Calculations on CaTa4O11 [P6322] with revPBE0 yield a theoretical maximum bandgap in the neighbourhood of the Fermi energy of 5.933 eV and a theoretical energy gap between occupied and unoccupied states of 5.933 eV. When it is measured, the band gap is 4.4 eV (powder). With RS-DDH, we obtain for a sulfur atom occupying a bromine lattice site (SBr) (2-fold site) in thallium lead bromide (TlPbBr3) [Cmcm] (site fraction 1/18) a theoretical maximum bandgap in the neighbourhood of the Fermi energy of 1.731 eV, a theoretical energy gap between occupied and unoccupied states of 1.704 eV, a net magnetic moment of the simulation cell (spin only) of 1 Bohr magnetons and a largest single-site spin moment (m_max) of 0.251 Bohr magnetons. Calculations on BiGaO2S [P4mm] with mTASK yield a theoretical maximum bandgap in the neighbourhood of the Fermi energy of 2.632 eV and a theoretical energy gap between occupied and unoccupied states of 2.632 eV. Calculations on a tellurium atom occupying a chlorine lattice site (TeCl) (site 1 of 4) in β-AlCl4Cu (site fraction 1/16) with r2SCANh yield a theoretical maximum bandgap in the neighbourhood of the Fermi energy of 2.564 eV, a theoretical energy gap between occupied and unoccupied states of 1.345 eV, a net magnetic moment of the simulation cell (spin only) of 1 Bohr magnetons and a largest single-site spin moment (m_max) of 0.522 Bohr magnetons. When undoped AlCl4Cu (P-42c) is measured, the optical gap is 4.39 eV (powder, diffuse reflectance). Calculations on a tin atom occupying a lithium lattice site (SnLi) in trigonal LiNbO3 (site fraction 1/8) with mTASK yield a theoretical maximum bandgap in the neighbourhood of the Fermi energy of 2.322 eV and a theoretical energy gap between occupied and unoccupied states of 0.000 eV. In experiments on undoped LiNbO3 (ferroelectric, R3c), the optical gap is 3.78 eV (direct, optical absorption). Calculations on SrVZnF6 [P312] with sX-LDA yield a theoretical maximum bandgap in the neighbourhood of the Fermi energy of 3.376 eV, a theoretical energy gap between occupied and unoccupied states of 3.376 eV and a largest single-site spin moment (m_max) of 2.769 Bohr magnetons. Calculations on gallium aluminum phosphide (Ga3Al5P8) [Amm2] with WC yield a theoretical maximum bandgap in the neighbourhood of the Fermi energy of 1.425 eV and a theoretical energy gap between occupied and unoccupied states of 1.425 eV. Calculations on Pb6S3Se4Sn [P1] with r2SCAN yield a theoretical maximum bandgap in the neighbourhood of the Fermi energy of 0.513 eV and a theoretical energy gap between occupied and unoccupied states of 0.513 eV. With LDA, we obtain for a neutral gallium vacancy (VGa) (site 1 of 2) in indium gallium aluminum arsenide (InGa2AlAs4) [Pmm2] (32-atom simulation cell) (remark: doubtful) a theoretical maximum bandgap in the neighbourhood of the Fermi energy of 0.221 eV. With HSE06, we obtain for the neutral lithium interstitial (Li_i) in yttrium aluminum oxide (Y3AlO6) [R-3] (40-atom simulation cell) a theoretical maximum bandgap in the neighbourhood of the Fermi energy of 6.097 eV and a theoretical energy gap between occupied and unoccupied states of 0.000 eV. With HISS, we obtain for a platinum atom occupying a copper lattice site (PtCu) in magnesium copper gallium sulfide (Mg2CuGaS4) [I-42m] (site fraction 1/5) (remark: doubtful) a theoretical maximum bandgap in the neighbourhood of the Fermi energy of 2.331 eV. Calculations on Ba4SeTe3 [Cmmm] with DD-r2SCANH yield a theoretical maximum bandgap in the neighbourhood of the Fermi energy of 2.965 eV and a theoretical energy gap between occupied and unoccupied states of 2.965 eV. With r2SCANh, we obtain for a molybdenum atom occupying a silicon lattice site (MoSi) in orthorhombic Se2Si (site fraction 1/12) (remark: doubtful) a theoretical maximum bandgap in the neighbourhood of the Fermi energy of 1.215 eV. As measured, undoped Se2Si (phase not stated) has a band gap of 2.4 eV. Calculations on a neutral Ga vacancy (site 2 of 5) in InGa5P6 [Pm] (24-atom cell) with HSE06 (remark: doubtful: the moment doesn't fit the electron count, so bands are partly filled on this k-mesh) yield a theoretical maximum bandgap in the neighbourhood of the Fermi energy of 1.033 eV, a theoretical energy gap between occupied and unoccupied states of 0.000 eV, a net magnetic moment of the simulation cell (spin only) of 1.25 Bohr magnetons and a largest single-site spin moment (m_max) of 0.262 Bohr magnetons. Calculations on Al substituting for Zn (site 2 of 2) in MgZn7O8 [I-4m2] (1 in 14) with WC yield a theoretical maximum bandgap in the neighbourhood of the Fermi energy of 0.966 eV and a theoretical energy gap between occupied and unoccupied states of 0.000 eV. Calculations on stannite Cu2GeSe4Zn [I-42m] with GAM yield a theoretical maximum bandgap in the neighbourhood of the Fermi energy of 0.245 eV and a theoretical energy gap between occupied and unoccupied states of 0.086 eV. When Cu2GeSe4Zn (I-4) is measured, the band gap is 1.38 eV (powder, diffuse reflectance). Calculations on magnesium cadmium mercury sulfide (Mg2Cd3HgS6) [Cm] with DSH yield a theoretical maximum bandgap in the neighbourhood of the Fermi energy of 2.965 eV and a theoretical energy gap between occupied and unoccupied states of 2.965 eV. Calculations on a bismuth atom occupying a tin lattice site (BiSn) (site 2 of 2) in zirconium titanium tin selenide (ZrTiSn2Se8) [P3m1] (site fraction 1/6) with HSE06+D3(BJ) yield a theoretical maximum bandgap in the neighbourhood of the Fermi energy of 0.295 eV and a theoretical energy gap between occupied and unoccupied states of 0.000 eV. Calculations on scandium vanadium oxide (ScVO4) [Cmcm] with HISS+SOC yield a theoretical maximum bandgap in the neighbourhood of the Fermi energy of 5.566 eV and a theoretical energy gap between occupied and unoccupied states of 5.566 eV. In experiments on ScVO4 (I41/amd), the optical gap is 3.49 eV (77 K, lowest band of the luminescence excitation spectrum). Calculations on a neutral tellurium vacancy (VTe) (site 1 of 2) in lanthanum gallium telluride (La5GaTe8) [I-4] (28-atom simulation cell) with r2SCAN yield a theoretical maximum bandgap in the neighbourhood of the Fermi energy of 1.135 eV and a theoretical energy gap between occupied and unoccupied states of 0.000 eV. Calculations on HfO7Si2Sn [C2] with LDA yield a theoretical maximum bandgap in the neighbourhood of the Fermi energy of 3.076 eV and a theoretical energy gap between occupied and unoccupied states of 3.076 eV. With LDA, we obtain for the neutral hydrogen interstitial (H_i) in sodium lithium iridium chloride (Na2LiIrCl6) [R3] (40-atom simulation cell) a theoretical maximum bandgap in the neighbourhood of the Fermi energy of 1.790 eV and a theoretical energy gap between occupied and unoccupied states of 0.250 eV. Calculations on a neutral selenium-on-tellurium antisite (SeTe) in Cu3NbSe3Te [R3m] (32-atom simulation cell) with r2SCAN yield a theoretical maximum bandgap in the neighbourhood of the Fermi energy of 1.359 eV and a theoretical energy gap between occupied and unoccupied states of 1.359 eV. With HSE06+D3(BJ), we obtain for a sulfur atom occupying a selenium lattice site (SSe) (site 2 of 4) in BiSb3Se4Te2 [Cm] (site fraction 1/12) a theoretical maximum bandgap in the neighbourhood of the Fermi energy of 0.675 eV and a theoretical energy gap between occupied and unoccupied states of 0.675 eV. Calculations on Na substituting for Rb in RbKPdBr4 [Pmmm] (1 in 8) with r2SCAN yield a theoretical maximum bandgap in the neighbourhood of the Fermi energy of 1.462 eV and a theoretical energy gap between occupied and unoccupied states of 1.462 eV. With r2SCAN, we obtain for an arsenic atom occupying a tellurium lattice site (AsTe) in S2TeZn3 [P63mc] (site fraction 1/6) (remark: doubtful) a theoretical maximum bandgap in the neighbourhood of the Fermi energy of 0.505 eV. Calculations on a germanium atom occupying an oxygen lattice site (GeO) (next to 6 Ba) in Ba3O5Si [I4/mcm] (site fraction 1/20) with r2SCAN+rVV10 yield a theoretical maximum bandgap in the neighbourhood of the Fermi energy of 1.286 eV and a theoretical energy gap between occupied and unoccupied states of 0.245 eV. With GFN1-xTB (tight binding), we obtain for a cadmium atom occupying a lithium lattice site (CdLi) in lithium silver bromide (LiAg3Br4) [I-42m] (site fraction 1/4) a theoretical maximum bandgap in the neighbourhood of the Fermi energy of 1.478 eV and a theoretical energy gap between occupied and unoccupied states of 0.000 eV. With HSE06+D3(BJ), we obtain for a nitrogen atom occupying a sulfur lattice site (NS) (site 2 of 2) in SSe [P212121] (site fraction 1/16) a theoretical maximum bandgap in the neighbourhood of the Fermi energy of 1.302 eV, a theoretical energy gap between occupied and unoccupied states of 1.302 eV, a net magnetic moment of the simulation cell (spin only) of 1 Bohr magnetons and a largest single-site spin moment (m_max) of 0.342 Bohr magnetons. Calculations on a neutral oxygen vacancy (VO) (next to 1 Cd and 3 Zn) in cadmium zinc oxide (CdZn5O6) [C222] (24-atom simulation cell) with r2SCAN0 yield a theoretical maximum bandgap in the neighbourhood of the Fermi energy of 3.079 eV and a theoretical energy gap between occupied and unoccupied states of 3.079 eV. With HSE12, we obtain for chalcopyrite CuGaTe2 [I-42d] a theoretical maximum bandgap in the neighbourhood of the Fermi energy of 1.760 eV and a theoretical energy gap between occupied and unoccupied states of 1.760 eV. In experiments on it, the band gap is 1.23 eV (chalcopyrite). Calculations on Cl substituting for I (site 1 of 2) in CsCrI3 [Pbcn] (1 in 24) with PBEsol yield a theoretical maximum bandgap in the neighbourhood of the Fermi energy of 0.406 eV and a theoretical energy gap between occupied and unoccupied states of 0.000 eV.